With r2SCAN+U, we obtain for CrVMo2O6 (R3) (at 300 K) a lattice thermal conductivity (κ<sub>l</sub>) along [100] of 25 W/m·K, a LTC along the b-axis of 25 W/m·K and a κ<sub>L</sub> along c of 27 W/m·K.
Calculations on nickel iridium fluoride (NiIrF<sub>6</sub>) (R-3, No. 148) (at 600 K) with r2SCAN+U yield a lattice thermal conductivity (κ<sub>l</sub>) along [100] of 4.4 W/m·K, a LTC along the b-axis of 4.4 W/m·K and a κ<sub>L</sub> along c of 6.0 W/m·K.
Calculations on nickel cobalt rhodium oxide (NiCoRhO<sub>4</sub>) (P4<sub>1</sub>22, No. 91) (at 600 K) with r2SCAN+U yield a lattice thermal conductivity of 8.1 W/m·K, a phonon thermal conductivity of the isotopically pure crystal of 8.1 W/m·K, a lattice thermal conductivity including grain-boundary scattering (100 nm grains) of 5.3 W/m·K, a lattice thermal diffusivity of 2.2 mm²/s, a C<sub>V</sub>/V of 3.64 MJ/(m³ K) and a heat-capacity-weighted anharmonic linewidth (% of frequency) of 2.1.
With r2SCAN+rVV10, we obtain for bismuth indium tin selenide (Bi<sub>3</sub>InSn<sub>2</sub>Se<sub>8</sub>) (C2/m, No. 12) (at 300 K) a lattice thermal conductivity of 1.0 W/m·K, a phonon thermal conductivity of the isotopically pure crystal of 1.0 W/m·K, a lattice thermal conductivity including grain-boundary scattering (100 nm grains) of 0.82 W/m·K, a lattice thermal diffusivity of 0.70 mm²/s, a C<sub>V</sub>/V of 1.43 MJ/(m³ K) and a heat-capacity-weighted anharmonic linewidth (% of frequency) of 4.3.
Calculations on PtGeTe (P2<sub>1</sub>3, No. 198) (at 300 K) with r²SCAN yield a lattice thermal conductivity of 15 W/m·K, a phonon thermal conductivity of the isotopically pure crystal of 15 W/m·K, a lattice thermal conductivity including grain-boundary scattering (100 nm grains) of 6.8 W/m·K, a lattice thermal diffusivity of 7.7 mm²/s, a C<sub>V</sub>/V of 1.90 MJ/(m³ K) and a heat-capacity-weighted anharmonic linewidth (% of frequency) of 0.31.
With r²SCAN, we obtain for Be2TeSe (P-4m2) (at 300 K) a lattice thermal conductivity (κ<sub>l</sub>) along [100] of 50 W/m·K, a LTC along the b-axis of 50 W/m·K and a κ<sub>L</sub> along c of 38 W/m·K.
Calculations on Sc2SeO6 (P321) (at 600 K) with r²SCAN yield a lattice thermal conductivity (κ<sub>l</sub>) along [100] of 2.8 W/m·K, a LTC along the b-axis of 2.8 W/m·K and a κ<sub>L</sub> along c of 3.6 W/m·K.
Calculations on La3BeVS7 (P63) (at 300 K) with r²SCAN yield a lattice thermal conductivity (κ<sub>l</sub>) along [100] of 1.4 W/m·K, a LTC along the b-axis of 1.4 W/m·K and a κ<sub>L</sub> along c of 2.5 W/m·K.
Calculations on gadolinium lutetium sulfide (GdLu<sub>3</sub>S<sub>6</sub>) (P2<sub>1</sub>/m, No. 11) (at 600 K) with r²SCAN yield a lattice thermal conductivity (κ<sub>l</sub>) along [100] of 1.2 W/m·K, a LTC along the b-axis of 2.1 W/m·K and a κ<sub>L</sub> along c of 1.6 W/m·K.
Calculations on Lu2O3 (Ia-3) (at 300 K) with r²SCAN yield a lattice thermal conductivity of 14 W/m·K, a phonon thermal conductivity of the isotopically pure crystal of 14 W/m·K, a lattice thermal conductivity including grain-boundary scattering (100 nm grains) of 6.5 W/m·K, a lattice thermal diffusivity of 5.7 mm²/s, a C<sub>V</sub>/V of 2.41 MJ/(m³ K) and a heat-capacity-weighted anharmonic linewidth (% of frequency) of 1.3. Experimentally, it has a thermal conductivity of 12.5 W/(m K) (295 K).
With r2SCAN+U, we obtain for magnesium nickel oxide (Mg<sub>31</sub>NiO<sub>32</sub>) (Pm-3m, No. 221) (at 600 K) a lattice thermal conductivity of 19 W/m·K, a phonon thermal conductivity of the isotopically pure crystal of 19 W/m·K, a lattice thermal conductivity including grain-boundary scattering (100 nm grains) of 11 W/m·K, a lattice thermal diffusivity of 4.5 mm²/s, a C<sub>V</sub>/V of 4.11 MJ/(m³ K) and a heat-capacity-weighted anharmonic linewidth (% of frequency) of 2.0.
Calculations on barium manganese platinum oxide (BaMnPtO<sub>6</sub>) (P312, No. 149) (at 300 K) with r²SCAN yield a lattice thermal conductivity (κ<sub>l</sub>) along [100] of 7.5 W/m·K, a LTC along the b-axis of 7.5 W/m·K and a κ<sub>L</sub> along c of 3.2 W/m·K.
Calculations on Ca2MgAs2 (Cmc21) (at 600 K) with r2SCAN+rVV10 yield a lattice thermal conductivity of 1.6 W/m·K, a phonon thermal conductivity of the isotopically pure crystal of 1.7 W/m·K, a lattice thermal conductivity including grain-boundary scattering (100 nm grains) of 1.4 W/m·K, a lattice thermal diffusivity of 1.0 mm²/s, a C<sub>V</sub>/V of 1.63 MJ/(m³ K) and a heat-capacity-weighted anharmonic linewidth (% of frequency) of 3.2.
Calculations on ordered Sr<sub>0.25</sub>Ca<sub>0.75</sub>Se (P4/mmm, No. 123) (at 300 K) with r2SCAN+rVV10 yield a lattice thermal conductivity of 11 W/m·K, a phonon thermal conductivity of the isotopically pure crystal of 11 W/m·K, a lattice thermal conductivity including grain-boundary scattering (100 nm grains) of 6.4 W/m·K, a lattice thermal diffusivity of 7.3 mm²/s, a C<sub>V</sub>/V of 1.47 MJ/(m³ K) and a heat-capacity-weighted anharmonic linewidth (% of frequency) of 0.95.
Calculations on zinc beryllium telluride (ZnBeTe<sub>2</sub>) (Pmn2<sub>1</sub>, No. 31) (at 600 K) with r2SCAN+rVV10 yield a lattice thermal conductivity of 7.5 W/m·K, a phonon thermal conductivity of the isotopically pure crystal of 7.7 W/m·K, a lattice thermal conductivity including grain-boundary scattering (100 nm grains) of 4.1 W/m·K, a lattice thermal diffusivity of 4.7 mm²/s, a C<sub>V</sub>/V of 1.60 MJ/(m³ K) and a heat-capacity-weighted anharmonic linewidth (% of frequency) of 1.8.
Calculations on ordered SrSe<sub>0.2</sub>S<sub>0.8</sub> (C2/m, No. 12) (at 300 K) with r2SCAN+rVV10 yield a lattice thermal conductivity (κ<sub>l</sub>) along [100] of 7.4 W/m·K, a LTC along the b-axis of 8.8 W/m·K and a κ<sub>L</sub> along c of 7.7 W/m·K.
Calculations on Ba<sub>4</sub>As<sub>2</sub>S (I-42d, No. 122) (at 300 K) with r2SCAN+rVV10 yield a lattice thermal conductivity (κ<sub>l</sub>) along [100] of 1.1 W/m·K, a LTC along the b-axis of 1.1 W/m·K and a κ<sub>L</sub> along c of 1.1 W/m·K.
With r2SCAN+rVV10, we obtain for silver indium tin selenide (AgInSnSe<sub>4</sub>) (Imma, No. 74) (at 300 K) a lattice thermal conductivity (κ<sub>l</sub>) along [100] of 1.7 W/m·K, a LTC along the b-axis of 1.9 W/m·K and a κ<sub>L</sub> along c of 1.8 W/m·K. In the lab, AgInSnSe4 (alloy, I-42d) shows a thermal conductivity of 0.47 W/(m K) (295 K).
Calculations on BiNiIrO6 (P42nm) (at 300 K) with r2SCAN+U yield a lattice thermal conductivity of 11 W/m·K, a phonon thermal conductivity of the isotopically pure crystal of 12 W/m·K, a lattice thermal conductivity including grain-boundary scattering (100 nm grains) of 6.4 W/m·K, a lattice thermal diffusivity of 4.2 mm²/s, a C<sub>V</sub>/V of 2.72 MJ/(m³ K) and a heat-capacity-weighted anharmonic linewidth (% of frequency) of 1.2.
With r²SCAN, we obtain for magnesium tantalum niobium oxide (MgTaNbO<sub>6</sub>) (P2<sub>1</sub>2<sub>1</sub>2, No. 18) (at 600 K) a lattice thermal conductivity (κ<sub>l</sub>) along [100] of 3.9 W/m·K, a LTC along the b-axis of 2.6 W/m·K and a κ<sub>L</sub> along c of 2.8 W/m·K.
Calculations on garnet-type In<sub>2</sub>Ca<sub>3</sub>Si<sub>3</sub>O<sub>12</sub> (at 600 K) with r²SCAN yield a lattice thermal conductivity of 2.8 W/m·K, a phonon thermal conductivity of the isotopically pure crystal of 3.0 W/m·K, a lattice thermal conductivity including grain-boundary scattering (100 nm grains) of 2.5 W/m·K, a lattice thermal diffusivity of 0.89 mm²/s, a C<sub>V</sub>/V of 3.17 MJ/(m³ K) and a heat-capacity-weighted anharmonic linewidth (% of frequency) of 2.8.
With r2SCAN+U, we obtain for MnV(PO4)2F2 (P-1) (at 600 K) a lattice thermal conductivity of 3.4 W/m·K, a phonon thermal conductivity of the isotopically pure crystal of 3.4 W/m·K, a lattice thermal conductivity including grain-boundary scattering (100 nm grains) of 3.0 W/m·K, a lattice thermal diffusivity of 1.1 mm²/s, a C<sub>V</sub>/V of 3.05 MJ/(m³ K) and a heat-capacity-weighted anharmonic linewidth (% of frequency) of 3.9.
With r²SCAN, we obtain for lanthanum gold oxide (LaAu<sub>2</sub>O<sub>4</sub>) (C2/c, No. 15) (at 600 K) a lattice thermal conductivity (κ<sub>l</sub>) along [100] of 4.0 W/m·K, a LTC along the b-axis of 4.1 W/m·K and a κ<sub>L</sub> along c of 4.0 W/m·K.
Calculations on ordered Mg<sub>0.5</sub>Zn<sub>0.5</sub>O (P3m1, No. 156) (at 300 K) with r²SCAN yield a lattice thermal conductivity (κ<sub>l</sub>) along [100] of 10 W/m·K, a LTC along the b-axis of 10 W/m·K and a κ<sub>L</sub> along c of 8.1 W/m·K.
With r²SCAN, we obtain for Nd<sub>4</sub>Si<sub>2</sub>O<sub>7</sub>Se<sub>3</sub> (I4<sub>1</sub>/amd, No. 141) (at 600 K) a lattice thermal conductivity (κ<sub>l</sub>) along [100] of 0.94 W/m·K, a LTC along the b-axis of 0.94 W/m·K and a κ<sub>L</sub> along c of 0.70 W/m·K.
Calculations on calcium manganese rhodium oxide (Ca<sub>2</sub>MnRhO<sub>6</sub>) (P2<sub>1</sub>/m, No. 11) (at 600 K) with r2SCAN+U yield a lattice thermal conductivity of 3.5 W/m·K, a phonon thermal conductivity of the isotopically pure crystal of 3.6 W/m·K, a lattice thermal conductivity including grain-boundary scattering (100 nm grains) of 3.0 W/m·K, a lattice thermal diffusivity of 0.99 mm²/s, a C<sub>V</sub>/V of 3.57 MJ/(m³ K) and a heat-capacity-weighted anharmonic linewidth (% of frequency) of 4.2.
Calculations on Ta2O5 (C2/m) (at 300 K) with r²SCAN yield a lattice thermal conductivity (κ<sub>l</sub>) along [100] of 6.6 W/m·K, a LTC along the b-axis of 9.3 W/m·K and a κ<sub>L</sub> along c of 18 W/m·K. In experiments on Ta2O5 (phase not stated), the thermal conductivity is 0.2 W/(m K) (thin film coating, photothermal displacement).
Calculations on lanthanum cobalt oxide (La<sub>3</sub>CoO<sub>6</sub>) (Cmc2<sub>1</sub>, No. 36) (at 300 K) with r2SCAN+U yield a lattice thermal conductivity of 2.8 W/m·K, a phonon thermal conductivity of the isotopically pure crystal of 2.8 W/m·K, a lattice thermal conductivity including grain-boundary scattering (100 nm grains) of 2.0 W/m·K, a lattice thermal diffusivity of 1.3 mm²/s, a C<sub>V</sub>/V of 2.20 MJ/(m³ K) and a heat-capacity-weighted anharmonic linewidth (% of frequency) of 2.8.
Calculations on SrCaZnP2 (Cmc21) (at 300 K) with r²SCAN yield a lattice thermal conductivity of 2.4 W/m·K, a phonon thermal conductivity of the isotopically pure crystal of 2.4 W/m·K, a lattice thermal conductivity including grain-boundary scattering (100 nm grains) of 1.8 W/m·K, a lattice thermal diffusivity of 1.5 mm²/s, a C<sub>V</sub>/V of 1.57 MJ/(m³ K) and a heat-capacity-weighted anharmonic linewidth (% of frequency) of 2.0.
With r²SCAN, we obtain for calcium hafnium zirconium nitride (Ca<sub>3</sub>Hf<sub>2</sub>ZrN<sub>6</sub>) (C2/m, No. 12) (at 300 K) a lattice thermal conductivity (κ<sub>l</sub>) along [100] of 11 W/m·K, a LTC along the b-axis of 10 W/m·K and a κ<sub>L</sub> along c of 7.7 W/m·K.
With r²SCAN, we obtain for AuAsO3 (C2/m) (at 300 K) a lattice thermal conductivity of 18 W/m·K, a phonon thermal conductivity of the isotopically pure crystal of 18 W/m·K, a lattice thermal conductivity including grain-boundary scattering (100 nm grains) of 10 W/m·K, a lattice thermal diffusivity of 7.5 mm²/s, a C<sub>V</sub>/V of 2.37 MJ/(m³ K) and a heat-capacity-weighted anharmonic linewidth (% of frequency) of 1.0.
Calculations on CdCl2-type NiCl<sub>2</sub> (at 300 K) with r2SCAN+U+rVV10 yield a lattice thermal conductivity of 11 W/m·K, a phonon thermal conductivity of the isotopically pure crystal of 11 W/m·K, a lattice thermal conductivity including grain-boundary scattering (100 nm grains) of 7.9 W/m·K, a lattice thermal diffusivity of 5.5 mm²/s, a C<sub>V</sub>/V of 1.92 MJ/(m³ K) and a heat-capacity-weighted anharmonic linewidth (% of frequency) of 1.2.